{"compound": "Sr2Cu2In2Se3S3", "space_group": "Cm", "method": "DFT-r2SCAN", "conduction-band effective mass [m0]": 0.20}
{"compound": "beta-SeO₂", "system": "substitutional Fe impurity at the Se site (site 1 of 2), 25% Fe", "method": "r2SCAN+SOC", "M_tot per cell [μ_B]": 3.998, "largest on-site spin moment [μ_B]": 3.194, "largest single-atom μ_orb (magnitude) [μ_B]": 0.006}
{"compound": "Ag2CuPS4", "space_group": "I-4", "system": "(100) surface, 13.8 Å film", "method": "DFT-PBEsol", "VBM depth below vacuum [eV]": 5.7}
{"compound": "V₅CoPt₄ intermetallic", "space_group": "P4/mmm, #123", "system": "(110) slab, 5.6 Å film", "method": "DFT-r2SCAN", "mean nearest-neighbour (NN) spacing [Å]": 2.551, "height difference between the highest and lowest nuclei in the film [Å]": 3.791, "shortest interatomic contact [Å]": 2.320}
{"compound": "europium platinum germanide (EuPtGe₃)", "space_group": "I4mm, #107", "observed": "saturation moment per atom = 1.3 μB (BaNiSn3-type tetragonal, single crystal, in a saturating field, 1.85 K, magnetisation)", "method": "optPBE-vdW", "total magnetic moment per atom [Bohr magnetons per atom]": 1.3}
{"compound": "RuCo₂Al₃ intermetallic", "space_group": "P4/mmm, #123", "system": "(110) slab, 8.2 Å film", "method": "HSE12", "remark": "doubtful: it includes the strain energy of another functional's geometry", "surface energy γ [J/m2]": 2.6}
{"compound": "GaIn₄AsPSb₃", "space_group": "Pm, #6", "method": "DFT-HSE06", "remark": "doubtful: it includes the strain energy of another functional's geometry", "mixing enthalpy with respect to R3m GaIn₄As₂Sb₃ and R3m GaIn₄P₂Sb₃ [meV per atom]": 0.212}
{"compound": "Ba₃CaAu intermetallic", "space_group": "Pm-3m, #221", "system": "neutral Ba interstitial, 35-atom cell", "method": "DFT-PBEsol", "largest displacement magnitude among host-lattice atoms [Å]": 2.879}
{"compound": "Ni7Cu3", "space_group": "C2/m", "system": "(110) surface, 10.1 Å film", "method": "DFT-r2SCAN", "calculated band gap [eV]": 0.0}
{"compound": "infinite-layer CaCuO₂", "system": "substitutional Ag impurity at the Ca site, 1 in 8", "method": "DFT (LDA)", "remark": "doubtful: it includes the strain energy of another functional's geometry", "energy of substitution [eV]": 7.0}
{"compound": "manganese rhodium chloride (MnRhCl₆)", "space_group": "C2, #5", "system": "two-dimensional crystal, 1 layer", "method": "DFT-HSE06", "total magnetic moment per atom [Bohr magnetons per atom]": 0.5}
{"compound": "Y₃RhNi intermetallic", "space_group": "P2₁/m, #11", "system": "(010) slab, 5.9 Å film", "method": "r2SCAN+rVV10", "surface energy γ [J/m2]": 1.3}
{"compound": "zirconium molybdenum tungsten silicide (Zr₄MoW₃Si₄)", "space_group": "C2/m, #12", "method": "PET-MAD-S 1.6 (machine-learned potential)", "compression modulus [GPa]": 176}
{"compound": "Mo4SSe3Te4", "space_group": "P1", "system": "neutral Te vacancy (site 2 of 4), 24-atom cell", "method": "rVV10", "remark": "doubtful: it relaxed to a cell whose proportions differ from the given one's by over 8%", "calculated highest occupied to lowest unoccupied eigenvalue gap [eV]": 0.196}
{"compound": "rubidium palladium fluoride (RbPd₂F₅)", "space_group": "Imma, #74", "system": "neutral F vacancy (site 2 of 2), 32-atom cell", "method": "DFT-r2SCAN", "mean density of states in a window of roughly ±0.4 eV centred on EF [states/eV per atom]": 0.299}
{"compound": "VTlF2", "system": "(11-20) film, about 10 Å thick (on the ordered crystal's own axes), with In for the outermost Tl", "method": "DFT-PBEsol", "WF [eV]": 3.4}
{"compound": "Sc6Cu5Zn", "space_group": "Cmmm", "system": "(010) surface, 6.8 Å film", "method": "DFT-HSE06", "calculated band gap [eV]": 0.0}
{"compound": "Al₃Sc₆In₂GaN₁₂", "space_group": "P-1, #2", "method": "r2SCAN+rVV10", "remark": "doubtful: it includes the strain energy of another functional's geometry", "mixing enthalpy with respect to P2/m AlSc₂InN₄ and P2/m AlSc₂GaN₄ [meV per atom]": 6.935}
{"compound": "tantalum niobium nitride (Ta₅Nb₃N₁₂)", "space_group": "Pm, #6", "method": "DFT-r2SCAN", "remark": "doubtful: the cells may differ in a second way, such as a distortion that only some of them made, so their differences needn't come from the stated change", "mean density of states in a window of roughly ±0.4 eV centred on EF [states/eV per atom]": 0.236, "mixing enthalpy with respect to Pnma Ta₂N₃ and Pnma Nb₂N₃ [meV per atom]": -7.477}
{"compound": "hafnium niobium aluminum carbide (Hf₃NbAl₂C₂)", "space_group": "P3m1, #156", "system": "(11-20) slab, 4.8 Å film", "method": "DFT-PBEsol", "mean density of states in a window of roughly ±0.2 eV centred on EF [states/eV per atom]": 0.708}
{"compound": "MgPt₂In intermetallic", "system": "(100) slab, about 8 Å thick ({110} on the underlying tetragonal axes), with Sn for the outermost In", "method": "DFT-PBEsol", "WF [eV]": 4.3}
{"compound": "Ti₆AlSn intermetallic", "space_group": "P-3m1, #164", "method": "r2SCAN+rVV10", "mean density of states in a window of roughly ±0.4 eV centred on EF [states/eV per atom]": 0.972}
{"compound": "lanthanum nickel oxide (La₂Ni₂O₅)", "space_group": "C2/c, #15", "system": "substitutional S impurity at the O site (4-fold site), 1 in 20", "method": "AM05", "remark": "doubtful: the moment doesn't fit the electron count, so bands are partly filled on this k-mesh", "M_tot per cell [μ_B]": 5.763, "largest on-site spin moment [μ_B]": 1.121}
{"compound": "calcium copper oxide (Ca₂CuO₃)", "space_group": "Immm, #71", "method": "vdW-DF-C09", "mean density of states in a window of roughly ±0.4 eV centred on EF [states/eV per atom]": 0.127}